Compound	Symmetry	Theory	Result	experimental value
ZrVB₄	Pbam	r2SCAN meta-GGA	ρλ along the worst axis 41.1 ×10⁻¹⁶ Ω m²	-
C20H30MnN16O4S2	P-1	r2SCAN+rVV10	C44 5.1 GPa; C55 7.4 GPa; C66 5.0 GPa; C14 -0.2 GPa; C15 3.3 GPa; C16 1.3 GPa	-
Sr₂B₅O₉(OH)·H₂O	P1	r2SCAN meta-GGA	mean atoms-in-molecules (AIM) charge on Sr 1.69 e; mean atoms-in-molecules (AIM) charge on H 0.60 e; mean atoms-in-molecules (AIM) charge on B 2.43 e; mean atoms-in-molecules (AIM) charge on O -1.57 e	-
orthorhombic silicon diphosphide	Pnma	r2SCAN+rVV10	mean atoms-in-molecules (AIM) charge on Si 2.00 e; mean atoms-in-molecules (AIM) charge on P -1.00 e	-
C19H3Cl9N2S2	P-1	r2SCAN+rVV10	cell volume per atom 15.1 Å3/atom	-
Tl₂Ca₃Cl₈	C2/m	r2SCAN+rVV10	mean atoms-in-molecules (AIM) charge on Tl 0.78 e; mean atoms-in-molecules (AIM) charge on Ca 1.59 e; mean atoms-in-molecules (AIM) charge on Cl -0.79 e	-
Nb₁₂IrGa₃	Pmmm	r2SCAN meta-GGA	reflectance (λ = 450 nm) 58 %; reflectance (λ = 550 nm) 63 %; reflectance (λ = 633 nm) 65 %; reflectance (λ = 650 nm) 64 %	-
La₆ScSe₈	Fm3̄m	r2SCAN+rVV10	C11 161 GPa; C12 20.3 GPa; C44 19.7 GPa	-
Na₂SmTbSe₄	P2/m	r2SCAN+rVV10	heat of formation -1.99 eV/atom	-
BaMnSb₂	I4/mmm	r2SCAN+rVV10	cell volume per atom 30.4 Å3/atom	volume 31.22 Å³/atom (diffraction)
KMgNiIO6	P312	HSE06 hybrid DFT	theoretical energy gap 3.98 eV	-
Pd4GaSn	Pnma	r2SCAN meta-GGA	mean Pd Bader volume 17.2 Å3; mean Ga Bader volume 11.3 Å3; mean Sn Bader volume 16.3 Å3	-
Hf6In2N	P-3m1	r2SCAN meta-GGA	Hf local moment 0.07 μB	-
proustite (silver thioarsenite)	-	r2SCAN meta-GGA	centroid of the occupied S 3p PDOS (E_VBM = 0) -3.72 eV	-
Sc₂Mg₂Ag₃	R3̄m	r2SCAN meta-GGA	ρλ along the worst axis 23.0 ×10⁻¹⁶ Ω m²	-
C₁₀H₁₄F₆N₂O₄V₂	P1̄	r2SCAN+rVV10	m*_DOS (electrons) 5.0 m₀; effective density of states at the conduction band edge at 300 K 2.8e+20 cm^-3; CB1–CB2 separation within the CBM spin channel 1.40 eV; energy of the opposite-spin conduction band minimum above the CBM 0.00 eV; m_dh* 14 m₀; VB effective density of states at 300 K 1.3e+21 cm^-3	-
Ta2Rh3Pt4	C2/m	r2SCAN meta-GGA	C11 420 GPa; C12 231 GPa; C13 191 GPa; C22 383 GPa; C23 222 GPa; C33 433 GPa	-
lead sulfide	P6₃/mmc	r2SCAN+rVV10	bulk modulus 59 GPa	PbS (galena, Fm-3m): bulk modulus 52.88 GPa (298 K)
MgZrPtZn	F-43m	r2SCAN meta-GGA	interband contribution to ε_2 at 3 eV 11; interband contribution to ε_2 at 5 eV 10	-
FeMoO4F	C2/c	r2SCAN+U	C46 2.6 GPa	-
La2Ni4PdP3	P-4m2	r2SCAN meta-GGA	CIE 1976 lightness 73; a* 2; b* (CIELAB color) 1; C*_ab 2	-
Ba₈PtAu₄	R3̄m	r2SCAN meta-GGA	bulk modulus 18 GPa	-
TiNi5Ga2	I4/mmm	r2SCAN meta-GGA	unscreened intraband plasma energy 3.34 eV; minimum unscreened plasma energy over polarizations 3.18 eV; lowest plasmon energy 15.23 eV; LSPR quality factor −ε′/ε″ (λ = 633 nm) 0.09; solar absorptance of an opaque sample 39 %; VLT (10 nm film) 16 %	-
NaAlGe2O6	C2/c	r2SCAN meta-GGA	magnitude of the Al quadrupole coupling constant 5.68 MHz; highest Al NQR frequency 1.66 MHz; V_zz at the Ge nucleus -4.47 ×10²¹ V/m²; η_Q(Ge) 0.13; magnitude of the Ge quadrupole coupling constant 21.2 MHz; highest Ge NQR frequency 3.53 MHz	-
Y₄Ag₃In₂	C2/m	r2SCAN meta-GGA	bulk modulus 64 GPa	-
In	Fmmm	r2SCAN meta-GGA	In 5s PDOS at E_F (states/eV/In atom) 0.10; In 5p PDOS at E_F (states/eV/In atom) 0.34	-
bismuth telluroiodide	P3m1	HSE06 hybrid DFT	theoretical smallest direct gap 1.73 eV; theoretical band gap including spin-orbit coupling 0.44 eV; theoretical lowest direct bandgap including spin-orbit interaction 0.46 eV	optical gap 0.46 eV (E parallel to c, possibly direct transition); BiTeI (P-3m1): band gap 0.38 eV
K₄Y₃NpS₈	R3̄m	r2SCAN+rVV10	S 3p orbital occupancy per atom 4.9; centroid of the occupied S 3p PDOS (E_VBM = 0) -3.10 eV	-
Ca₂AgGa₆Sn	P4̄m2	r2SCAN meta-GGA	density 5.79 g/cm^3	-
SrHfGe2O7	C2	r2SCAN shifted to the HSE06 gap	n (λ = 589 nm, E at 18° to c) 1.79; refractive index for 589 nm light polarised parallel to the b-axis 1.81; refractive index at 589 nm for light polarized at 28° to a 1.83	-
CdRhPuO₆	P3̄1c	r2SCAN meta-GGA	ΔE to next VB (same spin) 0.00 eV	-
C₁₆H₁₁AgF₂N₃O₂P	P1̄	r2SCAN+rVV10	mean atoms-in-molecules (AIM) charge on F -0.85 e	-